How well do first-principles methods describe CNI (R3m)?

Formation energy. In the lab it is 166.2 kJ/mol, or 0.5742 eV/atom (formation enthalpy, 298 K), 39.71 kcal/mol, or 0.574 eV/atom (formation enthalpy, 298 K), 38.3 kcal/mol, or 0.5536 eV/atom (formation enthalpy, 298 K) and 166.1 kJ/mol, or 0.5738 eV/atom (formation enthalpy, 298.15 K). Calculations give 0.614 eV/atom with HSE06+D3, 0.429 eV/atom with r²SCAN+D3(BJ)+SOC, 0.478 eV/atom with RPA@r²SCAN, 0.416 eV/atom with PET-MAD-S 1.6+D3(BJ) (machine-learned potential), 0.342 eV/atom with SevenNet-0+D3(BJ) (machine-learned potential), 0.586 eV/atom with r²SCAN+rVV10, 0.314 eV/atom with rVV10, 0.425 eV/atom with r²SCAN+D3(BJ), 0.582 eV/atom with r²SCAN+D4, 0.57 eV/atom with rev-vdW-DF2 and 0.439 eV/atom with DFT (LDA).

Lattice constant c. Experiment gives 6.02 Å (hexagonal). Calculations give 5.861 Å with HSE06+D3.

Highest zone-center phonon (calculated without LO-TO splitting). In the lab it is 2172 cm⁻¹ (78 K, Raman). Calculations give 2169 cm⁻¹ with vdW-DF2, 2309 cm⁻¹ with HSE06+D3, 2142 cm⁻¹ with rVV10, 2220 cm⁻¹ with r²SCAN+D3(BJ), 2199 cm⁻¹ with DFT (LDA) and 2141 cm⁻¹ with PET-MAD-S 1.6+D3(BJ) (machine-learned potential).

Lattice constant a. Experiment gives 6.87 Å (hexagonal). Calculations give 7.07 Å with HSE06+D3.